Computed values

According to WC, a 2D form of TaVNb₂S₈ (+2.4% biaxial strain in its plane) has a net magnetization of 0.16 μB per atom.
At the HSE level, ordered Sn₀.₅Ge₂Si₀.₅N₄ in C2/m, no. 12 shows a calculated band gap Eg of 2.51 eV.
According to GFN1-xTB (tight binding), ordered InP₀.₄As₀.₆ in Imm2, no. 44 (+2% biaxial strain in the (010) plane) (remark: without LO-TO splitting) has a maximum zone-center phonon frequency (no LO-TO splitting) of 330 1/cm.
At the GGA-PBEsol level, L10 AuCu in P4/mmm, no. 123 (+0.5% biaxial strain in the (001) plane) (remark: without LO-TO splitting) shows a maximum zone-center phonon frequency (no LO-TO splitting) of 201 1/cm.
According to r²SCAN, W2MoO9 in Cmmm has a formation energy from the elements of -2.19 eV/atom.
At the GGA-PBE level, Na₂In₂S₃ in C2/m, no. 12 (+1.6% biaxial strain in the (010) plane) shows an average volume per atom of 26.1 Å³/atom.
According to MACE-MPA-0 (machine-learned potential), AgAl in P6̄m2, no. 187 has an average volume per atom of 16.9 Å³/atom. As measured, AgAl (R-3m) has a volume of 17.18 Å³/atom (diffraction).
According to GGA-PBE, Sc₆BiSb in P6̄m2, no. 187 has an average volume per atom of 23.1 Å³/atom.
At the MACE-MPA-0 (machine-learned potential) level, WGeSi in Fdd2, no. 43 shows a bulk modulus B of 259 GPa.
According to GGA-PBEsol, Sr₂HfSnO₆ in Fm3̄m, no. 225 has a ρ of 6.960 g/cm^3, a mean nearest-neighbour distance of 2.208 angstrom, a cell parameter a of 8.156 angstrom and an average of the 6 shortest interatomic distances from the Hf site of 2.039 angstrom.
At the HSE06@PBE level, PbZrO2Se in P4/mmm (at 7.5 GPa) shows a calculated band gap Eg of 1.30 eV.
At the GGA-PBE level, BaPbSn₂O₆ in P4/mmm, no. 123 (-0.5% uniaxial strain along [001]) shows an E_strain of 0.280 meV per atom and a uniaxial stress (tension positive) of -1.112 GPa.